formula  space group  system  theory  remark  result  measured
TaSb2 (tantalum antimonide)  Immm, orthorhombic  -  r2SCAN meta-GGA  -  volume 24 Å³ per atom  -
Cu2GaAlO4 (copper gallium aluminum oxide)  Pnnm, orthorhombic  -  DFT (PBEsol)  -  calculated band gap 1.5 eV  CuAl0.5Ga0.5O2 (alloy, R-3m): band gap 2.84 eV (optical absorption)
A15 V3Pt  Pm-3n  +0.8% biaxial strain in the (001) plane  MS-PBEl  -  density of states within about 0.2 eV of the Fermi level 1.356 states/eV per atom; energy relative to the unstrained cell 2.453 meV/atom; mean in-plane stress, positive in tension 3.522 GPa  -
Fe-Sn-Pb compound Fe2SnPb  Imm2, orthorhombic  -  SevenNet-l3i5 (machine-learned potential)  -  formation energy 0.1 eV per atom  -
Li2BaCaSbAs  C2/m, monoclinic  -  MACE-MPA-0 (machine-learned potential)  -  formation energy -1.0 eV per atom  -
Ti-Pd-Pt compound TiPdPt  P63/mmc, hexagonal  -  r2SCAN meta-GGA  -  density of states within about 0.2 eV of the Fermi level 0.725 states/eV per atom; Drude plasma energy (mean over directions) 4.642 eV; Drude plasma energy (in the basal plane) 4.329 eV; Drude plasma energy (along c) 5.212 eV; resistivity times mean free path, ρλ (mean over directions) 10.03 10⁻¹⁶ Ω m²; resistivity times mean free path, ρλ (in the basal plane) 11.85 10⁻¹⁶ Ω m²  -
SnBi4S7 (tin bismuth sulfide)  P-3m1, trigonal  +2.4% uniaxial deformation along [11-20]  rVV10  -  calculated smallest direct gap 0.452 eV  -
Nb3SeTe8  C2/m, monoclinic  +2.25% [100]/[010] shear strain  r2SCAN+D3(BJ)  without LO-TO splitting  highest zone-center phonon frequency 241 cm⁻¹  -
CoNi3Ga4Ge4 (cobalt nickel gallium germanide)  I-42m, tetragonal  -2.4% uniaxial deformation along [110]  r2SCAN+rVV10  -  density of states within about 0.4 eV of the Fermi level 0.446 states/eV per atom; energy relative to the unstrained cell 4.639 meV/atom; uniaxial stress, positive in tension -4.168 GPa  -
ZrTiBr8 (zirconium titanium bromide)  P2, monoclinic  -  r2SCAN+D3(BJ)  doubtful  hole mass (harmonic mean over directions) 1.249 m_e  -
Ti4C2GeSn  P-6m2  -  DFT (PBEsol)  without LO-TO splitting  highest zone-center phonon frequency 636 cm⁻¹  -
Cd6ZnS2Se5  R3m, rhombohedral  -  r2SCAN meta-GGA  -  formation energy -0.8 eV per atom  -
Fe-Pd compound FePd3  I4/mmm, tetragonal  -  DFT-LDA  doubtful: it includes the strain energy of another functional's geometry  formation energy 0.0 eV per atom  FePd3 (Pm-3m): formation enthalpy -63.99 kJ/mol (high-temperature direct synthesis calorimetry)
Sn2GeSi  C2, monoclinic  -1.2% uniaxial deformation along [100]  PET-OMat-S (machine-learned potential)  -  energy relative to the unstrained cell 1.072 meV/atom; uniaxial stress, positive in tension -1.012 GPa  -
Ca3PtO4  I4/mmm  -  r2SCAN meta-GGA  doubtful: two programs disagree under PBEsol  formation energy -2.4 eV per atom  -
SnTi2Te6 (tin titanium telluride)  P-31m, trigonal  -  HISS  -  calculated band gap 0.0 eV  -